First-principles data

vdW-DF-cx gives L1₂-ordered AgPt₃ a formation energy from the elements of 0.03 eV atom⁻¹.

MACE-MPA-0 (machine-learned potential) gives IrGe [Pnma, orthorhombic] a formation energy from the elements of -0.33 eV atom⁻¹. When IrGe (Pnma) is measured, the formation enthalpy is -66.21 kJ/mol (direct synthesis calorimetry).